Formula & Space group & Case & Theory & Remark & Result & experiment \\
\hline
Pb4Cd2S3Se3 & C2/m & +1.5% uniaxial strain along [010] & hybrid DFT (HSE06) & - & computed band gap 0.94 eV & - \\
NaLuSb$_2$O$_6$ & R3, #146 & - & r²SCAN+D3(BJ)-ATM & - & computed band gap 2.43 eV & - \\
chalcopyrite copper gallium sulfide & - & - & hybrid DFT (HSE06) & - & lowest optical phonon at the zone centre (negative if imaginary) 80.30 cm⁻¹ & - \\
YZnBC & P4/nmm, #129 & - & hybrid DFT (HSE06) & - & formation energy -0.33 eV per atom & - \\
Mn3HgSe2Te2 & P3m1 & - & PET-OMat-S (machine-learned potential) & not the ground state & bulk modulus 37 GPa & - \\
Ti$_2$SnPtSe$_8$ & P2/m, #10 & - & DFT (r2SCAN) & - & density of states within about 0.4 eV of the Fermi level 0.265 states/eV per atom & - \\
PbGe & Cm & at 3 GPa & hybrid DFT (HSE06) & - & computed band gap 0.00 eV & - \\
BaSrS2O8 & R-3 & at 5 GPa & hybrid DFT (HSE06) & - & lowest optical phonon at the zone centre (negative if imaginary) 74.53 cm⁻¹ & - \\
Ta3MoW4 & P4/mmm & - & hybrid DFT (HSE06) & - & volume 16.4 Å³ per atom & - \\
Zn$_3$PdAg & C2/c, #15 & under an applied pressure of 7.5 GPa & r²SCAN+D3(BJ)+SOC & - & volume 13.6 Å³ per atom & - \\
Pd$_9$CdIn$_2$ & P-3m1, #164 & - & r²SCAN+rVV10 & - & volume 15.7 Å³ per atom & - \\
MgZr & P-3m1, #164 & - & DFT (r2SCAN) & - & lattice constant a 3.216 Å; lattice constant c 10.40 Å; density 4.120 g/cm³; mean distance to the nearest neighbour 3.147 Å & - \\
MgMn$_2$O$_8$ & P-3m1, #164 & - & ωB97X & - & computed band gap 7.73 eV & - \\
diplatinum silicide (Pt$_2$Si) & I4/mmm, #139 & -1% axial strain in the [001] direction & MACE-MPA-0 (machine-learned potential) & - & volume 15.6 Å³ per atom & unstrained Pt2Si (I4/mmm): volume 15.49 Å³/atom (diffraction) \\
LaMoN3 & Pmc21 & +0.8% uniaxial strain along [010] & DFT (r2SCAN) & - & lowest optical phonon at the zone centre (negative if imaginary) 57.96 cm⁻¹; mean electronic relative permittivity 10.72; long-wavelength refractive index (mean over directions) 3.274 & - \\
ScB$_3$N$_4$ & P-43m, #215 & - & GW (G0W0@PBEsol) & - & computed smallest direct gap 4.526 eV & - \\